Calculated properties

Formula	Space group	System	lab value	Functional	Remark	Result
cubic nickel oxide	-	-	shear modulus = 90.8 GPa (at 298 K, from the elastic constants), Young's modulus = 231.9 GPa (single crystal, 298 K), C11 = 344.6 GPa (bunsenite, single crystal, 298 K), C12 = 125 GPa, C44 = 105 GPa, Poisson's ratio = 0.28 (single crystal, 298 K)	rigid-ion Morse (force field)	not the ground state	VRH shear modulus G 116.8 GPa; polycrystalline Young's modulus (Hill) 292.0 GPa; elastic stiffness constant C<sub>11</sub> 350.2 GPa; elastic stiffness constant C<sub>12</sub> 117.0 GPa; elastic stiffness constant C<sub>44</sub> 116.9 GPa; ν<sub>VRH</sub> 0.250
CdSnSb2	R3m	-	-	SevenNet-l3i5 (machine-learned potential)	-	VRH shear modulus G 5.95 GPa; polycrystalline Young's modulus (Hill) 16.88 GPa; elastic stiffness constant C<sub>11</sub> 43.73 GPa; elastic stiffness constant C<sub>12</sub> 31.88 GPa; elastic stiffness constant C<sub>13</sub> 28.89 GPa; elastic stiffness constant C<sub>33</sub> 49.07 GPa
TaRuCo2	P4/mmm	-	-	PET-OMat-S (machine-learned potential)	-	VRH shear modulus G 118.5 GPa; polycrystalline Young's modulus (Hill) 304.6 GPa; elastic stiffness constant C<sub>11</sub> 336.6 GPa; elastic stiffness constant C<sub>12</sub> 218.4 GPa; elastic stiffness constant C<sub>13</sub> 169.3 GPa; elastic stiffness constant C<sub>33</sub> 340.7 GPa
fluorite-type tin dioxide	-	-	SnO2 (P42/mnm): Young's modulus = 230 GPa (typical, dense ceramic), Poisson's ratio = 0.29 (single crystal, Voigt-Reuss-Hill average of ultrasonic elastic constants); SnO2 (rutile, P42/mnm): shear modulus = 101.8 GPa	DFT (PBEsol)	-	VRH shear modulus G 61.32 GPa; polycrystalline Young's modulus (Hill) 166.6 GPa; elastic stiffness constant C<sub>11</sub> 479.9 GPa; elastic stiffness constant C<sub>12</sub> 54.60 GPa; elastic stiffness constant C<sub>44</sub> 17.23 GPa; ν<sub>VRH</sub> 0.359
TaNbW2	C2/m	C2/m order with 67% unlike pairs	-	PET-OMat-S (machine-learned potential)	-	VRH shear modulus G 67.08 GPa; polycrystalline Young's modulus (Hill) 183.4 GPa; highest zone-center phonon frequency of the computed cell 234.0 cm^-1; E − E(P2/m ordering) -0.305 meV atom⁻¹
ordered Sc<sub>0.5</sub>In<sub>0.5</sub>N	#164	-	-	PET-OMat-S (machine-learned potential)	-	VRH shear modulus G 110.7 GPa; polycrystalline Young's modulus (Hill) 274.9 GPa; highest zone-center phonon frequency of the computed cell 605.9 cm^-1; E − E(P3m1 ordering) -9.144 meV atom⁻¹
Ta2O4S	C2/m	-	-	SevenNet-0 (machine-learned potential)	-	VRH shear modulus G 38.60 GPa; polycrystalline Young's modulus (Hill) 104.1 GPa; ν<sub>VRH</sub> 0.348; polycrystalline P-wave velocity 5.699 km s⁻¹; transverse sound velocity v<sub>t</sub> of the polycrystalline aggregate 2.751 km s⁻¹; Θ<sub>D</sub> (elastic) 332.1 K
ordered Cd<sub>0.25</sub>Zn<sub>0.75</sub>O	#8	-	-	SevenNet-l3i5 (machine-learned potential)	-	VRH shear modulus G 30.79 GPa; polycrystalline Young's modulus (Hill) 85.02 GPa; ν<sub>VRH</sub> 0.381; polycrystalline P-wave velocity 5.283 km s⁻¹; transverse sound velocity v<sub>t</sub> of the polycrystalline aggregate 2.318 km s⁻¹; Θ<sub>D</sub> (elastic) 327.3 K
TiPdSi2	Pmmm	-	-	PET-OMat-S (machine-learned potential)	-	VRH shear modulus G 19.97 GPa; polycrystalline Young's modulus (Hill) 57.26 GPa; ν<sub>VRH</sub> 0.433; polycrystalline P-wave velocity 5.265 km s⁻¹; transverse sound velocity v<sub>t</sub> of the polycrystalline aggregate 1.806 km s⁻¹; Θ<sub>D</sub> (elastic) 252.1 K
Cu<sub>3</sub>S<sub>2</sub>Se	#156	at 3 GPa	-	PET-OMat-S (machine-learned potential)	-	VRH shear modulus G 9.40 GPa; polycrystalline Young's modulus (Hill) 27.30 GPa; elastic stiffness constant C<sub>11</sub> 110.4 GPa; elastic stiffness constant C<sub>12</sub> 85.97 GPa; elastic stiffness constant C<sub>13</sub> 81.89 GPa; elastic stiffness constant C<sub>33</sub> 117.6 GPa
ordered In0.5Ga0.25Al0.25Sb	Pmm2, orthorhombic	-	-	MACE-MPA-0 (machine-learned potential)	-	VRH shear modulus G 20.71 GPa; polycrystalline Young's modulus (Hill) 53.96 GPa
Br<sub>4</sub>CuLiRb	#119	-	-	PET-OMat-S (machine-learned potential)	-	VRH shear modulus G 5.44 GPa; polycrystalline Young's modulus (Hill) 14.23 GPa; elastic stiffness constant C<sub>11</sub> 34.31 GPa; elastic stiffness constant C<sub>12</sub> 21.81 GPa; elastic stiffness constant C<sub>13</sub> 4.25 GPa; elastic stiffness constant C<sub>33</sub> 10.34 GPa